First-principles data

ilmenite lithium niobate, substitutional sulfur impurity at the oxygen site, substituted fraction x = 1/24 / PBEsol / computed max. energy gap near EF: 2.838 eV / computed energy separation between the highest filled and lowest empty states: 2.838 eV; vs lab value: undoped LiNbO3 (trigonal, R3c): band gap = 4.0 eV
Co2Fe3Rh (P4/mmm) / PBEsol / B0: 221 GPa
magnesium sulfate (MgSO4) (Pmn2_1), substitutional lithium impurity at the magnesium site, substituted fraction x = 1/4 / AM05 / cell spin magnetic moment: 0.980 Bohr magnetons / largest atomic spin magnetic moment: 0.121 Bohr magnetons
Zr6MnS2 (P31m), neutral Mn-on-S antisite, 27-atom cell / PBEsol / average outward displacement of the defect's nearest neighbors: 0.030 Å / maximum change in position of a host atom: 0.071 Å
PtAg3 (R-3m), (11-20) surface, 5.6 Å film / r²SCAN+SOC (remark: doubtful: it includes the strain energy of another functional's geometry) / surface formation energy: 1.37 J/m²
WMo2SnS8 (Pm), sheet, 2 layers / r²SCAN+D3(BJ) / average distance from each atom to its closest neighbor: 2.424 Å / thickness between the outermost atoms: 9.355 Å / mean interlayer distance: 6.133 Å
C10N2O3Zr15 (Cm), small pair separation / HISS / density of states N(E) averaged over approximately EF ± 0.4 eV: 0.218 states/eV per atom
GaIn2P3 (Pmm2), substitutional arsenic impurity at the phosphorus site (site 4 of 4), substituted fraction x = 1/12 / PBEsol / substitutional energy: 0.13 eV
Sr2ScNbO6 (C2/m), neutral Sr vacancy, 30-atom cell, from the pure elements / HSE06 (remark: doubtful: it includes the strain energy of another functional's geometry) / ΔEf: 10.08 eV
BaHfAs2 (R-3m), (11-20) surface, 4.0 Å film / PBEsol / computed Eg (direct): 0.944 eV
Cu2Ti (P6_3/mmc), (10-10)-oriented surface, 8.3 Å thick film / HSE12 / net magnetic moment μ: 0.67 Bohr magnetons per atom
SrPt3Si2 (P63/mmc), neutral Sr vacancy, 36-atom cell, from the pure elements / PBEsol / ΔEf: 3.98 eV
Ba8IrO2 (P-1), neutral C interstitial, 33-atom cell / PBEsol / density of states N(E) averaged over approximately EF ± 0.4 eV: 0.910 states/eV per atom
Fe5GaIr2Ni4 (P1) / PET-OMat-S (machine-learned potential) / cell volume per atom: 12.2 A^3/atom
SrNiSe2 (Cmcm) / PBEsol / density of states N(E) averaged over approximately EF ± 0.4 eV: 0.477 states/eV per atom
AlCuZn2 (I4/mmm), (1 0 0)-oriented surface, 7.5 Å thick film / r²SCAN+D4 / vacuum work function: 4.46 eV
Ba2VN3 (Cmcm), neutral N vacancy (5-fold site), 36-atom cell, from the pure elements / LDA (remark: doubtful: it includes the strain energy of another functional's geometry) / ΔEf: 3.34 eV
Ge4Si5Sn (C2) / mBJ / computed max. energy gap near EF: 1.011 eV / computed energy separation between the highest filled and lowest empty states: 1.011 eV
Cs2STe2Zn2 (C2/m) / PET-OMat-S (machine-learned potential) / Hill shear modulus: 9.68 GPa / isotropic Young's modulus in the Voigt–Reuss–Hill (VRH) scheme: 24.32 GPa / isotropic Poisson ratio (VRH): 0.257 / longitudinal acoustic velocity (polycrystalline average): 2.542 km/s / vt (polycrystal): 1.455 km/s / elastic Debye temperature θD: 146.4 K
RhAu3Cu4 (C2/m), (100) surface, 10.0 Å film / PBEsol / vacuum work function: 5.05 eV
beta-NOTa (P2_1/c), (1 0 0)-oriented surface, 9.8 Å thick film / HSE06 / surface formation energy: 1.41 J/m²
GeLa6Se5 (C2/m), (0 1 0)-oriented surface, 12.8 Å thick film / HSE06 / density of states N(E) averaged over approximately EF ± 0.2 eV: 0.469 states/eV per atom
AuI4O12Rb (C2) / HSE06 / computed max. energy gap near EF: 3.808 eV / computed energy separation between the highest filled and lowest empty states: 3.808 eV; vs lab value: band gap = 2.5 eV
Fe4HfMo (F-43m), substitutional titanium impurity at the hafnium site, substituted fraction x = 1/4 / TM (remark: doubtful: it includes the strain energy of another functional's geometry) / substitutional energy: 0.11 eV
Hg6Zn3Cd3Se4Te8 (C2) / r2SCAN / heat of formation: -0.42 eV atom⁻¹
sodium chromate (Na2CrO4) (I-42m), (1 0 0)-oriented surface, 8.3 Å thick film / HSE12s / computed band gap: 4.50 eV
Cd2CsP2Rb (C2/m) / HSE06 / cell volume per atom: 31.7 A^3/atom
Pt5Ta (Cmmm) / MACE-MPA-0 (machine-learned potential) / heat of formation: -0.55 eV atom⁻¹
BGa2Mg3Ru3 (P-62m), neutral boron-on-ruthenium antisite defect, pure-element reservoirs, 27-atom supercell / optB88-vdW (remark: doubtful: it includes the strain energy of another functional's geometry) / ΔEf: 1.41 eV
AlAu4Mg2Sc (R-3m), neutral scandium-on-magnesium antisite defect, 32-atom supercell / PBEsol / density of states N(E) averaged over approximately EF ± 0.4 eV: 0.383 states/eV per atom
CuInSn, (101) surface slab, ~11 Å slab cut parallel to {111} of the cubic parent structure, with Pd occupying the outermost In sites / PBEsol (remark: doubtful) / density of states N(E) averaged over approximately EF ± 0.2 eV: 0.408 states/eV per atom
Nb2Ni4Si8TiZr (I4mm) / HSE06 / density of states N(E) averaged over approximately EF ± 0.4 eV: 0.414 states/eV per atom